TiRuFeGe (space group No. 216) by r²SCAN+rVV10 → calculated band-gap energy 0.41 eV
AgCuCdSiS4 (space group No. 82) by DFT-HSE06 → calculated band-gap energy 2.12 eV
AgTlSnCl5F (space group P1) by DFT-HSE06 → calculated band-gap energy 3.74 eV
CdCN2 (space group R-3m), +3% biaxial strain in the (11-20) plane, other dimensions held by mBJ → calculated band-gap energy 3.77 eV
Ga2AlP3 (space group No. 119), (001) biaxial strain, ε_∥ = +1.5%, ε_⊥ = 0 by WC → calculated band-gap energy 1.49 eV
LaScP2 (space group No. 123) by DFT-HSE06 → calculated band-gap energy 0.00 eV
Sn2CP4 (space group No. 41) by DFT-PBEsol → calculated band-gap energy 0.00 eV
CaZnGa (space group P63/mmc), at 0.5 GPa by DFT-HSE06 → calculated band-gap energy 0.00 eV
Cs2AgBiBr6 (space group Fm-3m), +1.5% biaxial strain in the (001) plane, other dimensions held by DFT-HSE06 → calculated band-gap energy 2.24 eV; vs measured: unstrained Cs2AgBiBr6 (double perovskite, Fm-3m): band gap 1.95 eV (diffuse reflectance)
CdZn3S4 (space group No. 38) by DFT-r2SCAN → calculated band-gap energy 2.18 eV; vs measured: Cd0.25Zn0.75S (alloy, P63mc): band gap 3.2 eV (film, optical absorption)
LiC2N2Br (space group No. 12) by WC → calculated band-gap energy 4.66 eV
Cd4MgS4Se (space group No. 160), (11-20) biaxial strain, ε_∥ = +2.4%, ε_⊥ = 0 by DFT-HSE06 → calculated band-gap energy 1.66 eV